Computed values

[hybrid DFT (HSE06)] HgF2 (Fm-3m, #225): volume per atom = 14.4 Å3/atom [expt.: volume 14.17 Å³/atom (diffraction)]
[MS1] Sc3Zn2Ge (P-3m1): calculated band gap = 0.00 eV
[GAM] AlGa3P3Sb (R3m, #160): C44 = 39.93 GPa, Poisson's ratio (Voigt–Reuss–Hill average) = 0.220, Vickers hardness H_V from an empirical formula = 6.913 GPa, polycrystalline longitudinal sound velocity = 5.610 km s⁻¹, polycrystalline shear wave velocity = 3.363 km s⁻¹, θ_D from elastic constants = 388.9 K
[MGGAC] SiP (P-3m1), +1% biaxial strain in the (0001) plane: calculated band gap = 0.98 eV [expt.: unstrained SiP (Cmc21): band gap 1.71 eV]
[DFT (r2SCAN)] Hg2Tl2RbCsS4 (P2, #3), biaxially strained by -0.5% in the (001) plane: volume per atom = 35.0 Å3/atom
[DFT (PBEsol)] Zn2Pt4Sc2PrLa (C222, #21): ρ = 10.63 g/cc, mean NN distance = 2.755 Å, unit cell dimension a = 5.693 Å, b lattice parameter = 12.34 Å, cell length c = 5.696 Å, mean bond length at the La site for 8-fold coordination = 3.148 Å
[DFT (r2SCAN)] HgAcO6I (P312, #149), biaxially strained by +3% in the (0001) plane: volume per atom = 16.1 Å3/atom
[MS0] CsHBrI (Pm, #6) (remark: doubtful: it relaxed to a cell whose proportions differ from the given one's by over 8%): E_form = -1.05 eV/atom
[PET-MAD-S 1.6 (machine-learned potential)] rhombohedral AlLaO3, +1% uniaxial deformation along [11-20]: volume per atom = 10.9 Å3/atom [expt.: unstrained AlLaO3 (R-3c): volume 10.85 Å³/atom (diffraction)]
[DFT (r2SCAN)] Ca4Au (Pm-3m): λ_e-ph = 0.178, electronic mean free path at T = 300 K = 14.27 nm
[rigid-ion Morse (force field)] rhombohedral alite (Ca3SiO5), biaxially strained by -1.2% in the (10-10) plane: volume per atom = 13.8 Å3/atom [expt.: unstrained Ca3SiO5 (R3m): volume 13.10 Å³/atom (diffraction)]
[GAM] PbTe (P63/mmc, #194): volume per atom = 39.3 Å3/atom [expt.: PbTe (Fm-3m): volume 33.90 Å³/atom (diffraction)]
[hybrid DFT (HSE06)] Zn4Hg2S5Se (R3m, #160), biaxially strained by +1% in the (0001) plane: calculated E_g^dir = 1.555 eV, strain-induced change in total energy = 1.636 meV/atom, mean biaxial stress (tension positive) = 1.156 GPa
[hybrid DFT (HSE06)] In3MgSr (I-4m2, #119): electronic density of states near the Fermi level (within about 0.2 eV) = 0.219 states/eV per atom
[hybrid DFT (HSE06)] Zn2BaAs2 (P4/mmm, #123): calculated band gap = 0.00 eV [expt.: Zn2BaAs2 (tetragonal ThCr2Si2-type (beta), I4/mmm): band gap 0.23 eV (ceramic, four-probe dc conductivity)]
[r2SCAN+D3(BJ)-ATM] Al2In2AsSb3 (Pmm2, #25) (remark: doubtful): electron band mass = 0.14 m_e
[hybrid DFT (HSE06)] Pt2Mo3W3 (P-4m2, #115): electronic density of states near the Fermi level (within about 0.2 eV) = 0.650 states/eV per atom
[hybrid DFT (HSE06)] Rh4TiHf3As4 (P-43m, #215): calculated E_g^dir = 1.377 eV
[hybrid DFT (HSE06)] KB2NbO6 (R-3): calculated band gap = 4.34 eV
[MACE-MPA-0 (machine-learned potential)] Co3ZrB (Pm-3m, #221): E_form = -0.39 eV/atom
[evGW@r2SCAN] YHBrI (P63mc, #186), under an applied pressure of 3 GPa: calculated E_g^dir = 5.320 eV
[r2SCAN+rVV10] SrBaGe4As4 (P2/m, #10) (remark: without LO-TO splitting): highest Γ-point phonon frequency = 219 cm^-1
[DFT (r2SCAN)] TiAl7 (P2/m): bulk resistivity at room temperature = 12.7 μΩ-cm
[MACE-MPA-0 (machine-learned potential)] Ni2PdPtSi2 (P4mm, #99), -0.8% uniaxial deformation along [001]: volume per atom = 12.8 Å3/atom
[PET-OMat-S (machine-learned potential)] CoWF6 (R-3) (remark: without LO-TO splitting): highest Γ-point phonon frequency = 604 cm^-1
[MACE-MPA-0 (machine-learned potential)] Hg3Mg2OTe4 (R3m, #160): frequency of the lowest Γ-point optical mode (negative values denote imaginary frequencies) = -114.2 cm^-1
[TPSS] Mo3NbSe2Te6 (P3m1, #156) (remark: doubtful: a missing or small moment may come from starting with too little spin, or none): magnetic moment per atom = 0.00 μB per atom
[DFT (r2SCAN)] Hg2ZnAu6Pt3 (Cmm2, #35), biaxially strained by -2% in the (100) plane (remark: without LO-TO splitting): highest Γ-point phonon frequency = 170 cm^-1
[DFT (r2SCAN)] ZnCdMg2O4 (R-3m, #166), under an applied pressure of 5 GPa: volume per atom = 10.1 Å3/atom
[DFT (PBEsol)] CaGa2Se2Te2 (Cccm): θ_D from elastic constants = 194.6 K
[PET-OMat-S (machine-learned potential)] Hf4Te3Se (C2): volume per atom = 22.6 Å3/atom
[HSE06+D3(BJ)] PtSnS2Te2 (P3m1, #156), biaxially strained by +1% in the (0001) plane: volume per atom = 23.4 Å3/atom